[DFT (PBE)] alpha-Sn: unit-cell parameter a = 6.635 angstrom, ρ = 5.399 g/cm3, mean nearest-neighbour distance = 2.873 angstrom, Sn–neighbour distance averaged over the 4 closest atoms = 2.873 angstrom [experiment: a = 6.47 Å (alpha, 286 K), density 5770 kg/m³ (grey, 298 K)]
[rev-vdW-DF2] litharge (PbO): unit-cell parameter a = 4.032 angstrom, c = 5.040 angstrom, ρ = 9.045 g/cm3, mean nearest-neighbour distance = 2.341 angstrom, mean spacing of neighbouring layers = 5.040 angstrom [experiment: a = 3.976, c = 5.025 Å (tetragonal), density 9.13 g/cm³ (α)]
[PBE+D3(BJ)] monoclinic HfZrS₄ (C2/m, No. 12), Nb incorporated on the Hf sublattice, 1 in 6: unit-cell parameter a = 13.03 angstrom, cell parameter along the b axis = 3.586 angstrom, c = 6.220 angstrom, mean dopant-site bond length (CN = 6) = 2.480 angstrom, volume change per atom = -1.572 %
[DFT (PBEsol)] trigonal TiSiC₂ (P3m1, No. 156), As incorporated on the C sublattice (site 6 of 6), 1 in 18: unit-cell parameter a = 3.194 angstrom, c = 16.17 angstrom, mean dopant-site bond length (CN = 4) = 2.437 angstrom, volume change per atom = 2.847 %
[DFT (PBEsol)] trigonal TaNbN (P3m1, No. 156): unit-cell parameter a = 3.097 angstrom, c = 4.812 angstrom
[DFT (PBE)] NaCl-type TlI: unit-cell parameter a = 7.126 angstrom, ρ = 6.081 g/cm3, mean nearest-neighbour distance = 3.563 angstrom, minimum nearest-neighbour distance = 3.563 angstrom [experiment: TlI (yellow rhombic, Cmcm): density 7.1 g/cm³]
[DFT (PBE)] rhombohedral Cd₂SSe (R3̄m, No. 166), Te incorporated on the Se sublattice, 1 in 7: unit-cell parameter a = 3.998 angstrom, c = 19.62 angstrom, mean dopant-site bond length (CN = 6) = 2.972 angstrom, volume change per atom = 1.754 %
[DFT (PBEsol)] C, nanosheet: unit-cell parameter a = 2.459 angstrom, thickness between the outermost atoms = 0.000 angstrom
[DFT (PBE)] monoclinic InGaN₂ (Pm, No. 6): unit-cell parameter a = 5.906 angstrom, cell parameter along the b axis = 3.393 angstrom, c = 11.06 angstrom, ρ = 6.367 g/cm3, mean nearest-neighbour distance = 2.027 angstrom, angle β between the conventional lattice vectors a and c = 90.13 deg
[DFT (PBEsol)] cubic BaSrScTaO₆ (F4̄3m, No. 216), Pb incorporated on the Sc sublattice, 1 in 4: unit-cell parameter a = 8.230 angstrom, mean dopant-site bond length (CN = 6) = 2.191 angstrom, volume change per atom = 3.232 %
[DFT (PBEsol)] CaSi, (001) film, about 8 Å thick: unit-cell parameter a = 4.479 angstrom, cell parameter along the b axis = 10.68 angstrom, mean nearest-neighbour distance = 2.725 angstrom, thickness between the outermost atoms = 6.182 angstrom
[DFT (PBE)] pyrite-type CuS₂: unit-cell parameter a = 5.822 angstrom [experiment: a = 5.79 Å (pyrite)]
[DFT (PBEsol)] cubic Fe (Fm3̄m, No. 225), substitutional Cu atom, 1 in 27 (remark: doubtful): unit-cell parameter a = 3.410 angstrom, mean dopant-site bond length (CN = 12) = 2.457 angstrom, volume change per atom = 0.610 %
[DFT (PBE)] trigonal Ta₂VC₃ (P3̄m1, No. 164): unit-cell parameter a = 3.114 angstrom, c = 7.528 angstrom
[DFT (PBE)] hexagonal Sc₂In (P6₃/mmc, No. 194): unit-cell parameter a = 5.061 angstrom, c = 6.295 angstrom [experiment: a = 5.05, c = 6.3 Å (powder)]
[PBE+D3(BJ)] rhombohedral Sb₂Se₂Te (R3̄m, No. 166), Pb incorporated on the Sb sublattice, 1 in 14: unit-cell parameter a = 4.107 angstrom, c = 28.75 angstrom, mean dopant-site bond length (CN = 6) = 3.102 angstrom, volume change per atom = 0.413 %
[DFT (PBEsol)] rhombohedral Ga₄AlAs₅ (R3m, No. 160), Ge incorporated on the Ga sublattice (site 3 of 4), 1 in 12: unit-cell parameter a = 4.038 angstrom, mean dopant-site bond length (CN = 4) = 2.509 angstrom, volume change per atom = 0.906 %
[DFT (PBE)] trigonal NaTi₂O₃ (P3̄m1, No. 164), F incorporated on the O sublattice (6-fold site), 8.33% F: unit-cell parameter a = 3.085 angstrom, c = 7.848 angstrom, mean dopant-site bond length (CN = 6) = 2.321 angstrom, volume change per atom = 2.348 %
[DFT (PBEsol)] tetragonal HfSiO₄ (I4₁/amd, No. 141): unit-cell parameter a = 6.600 angstrom, c = 5.981 angstrom, ρ = 6.897 g/cm3, mean nearest-neighbour distance = 1.719 angstrom, minimum nearest-neighbour distance = 1.640 angstrom [experiment: a = 6.572, c = 5.963 Å (zircon), density 7 g/cm³ (tetragonal, 298 K)]
[DFT (PBEsol)] trigonal Si₃CGe₂ (P3m1, No. 156), N incorporated on the C sublattice, under +2.25% of biaxial strain in the (0001) plane (on the ordered crystal's own axes), 1 in 4: unit-cell parameter a = 3.724 angstrom, c = 9.012 angstrom, mean separation between the doped site and its nearest neighbour (NN) = 1.674 angstrom, volume change per atom = 0.184 %
[DFT (PBEsol)] Mo3CrN4 (P-6m2): unit-cell parameter a = 2.789 angstrom, c = 11.08 angstrom
[DFT (PBE)] B1 MgS: unit-cell parameter a = 5.227 angstrom, ρ = 2.622 g/cm3, mean nearest-neighbour distance = 2.613 angstrom, Mg–neighbour distance averaged over the 6 closest atoms = 2.613 angstrom [experiment: a = 5.2 Å (cubic, 298 K), density 2.68 g/cm³ (cubic, 298 K)]
[DFT (r2SCAN)] Mg3In2SiO8 (P1): unit-cell parameter a = 3.277 angstrom, cell parameter along the b axis = 5.799 angstrom, c = 8.551 angstrom
[DFT (PBEsol)] trigonal In₂AlP₃ (P3̄m1, No. 164): unit-cell parameter a = 3.765 angstrom, c = 9.219 angstrom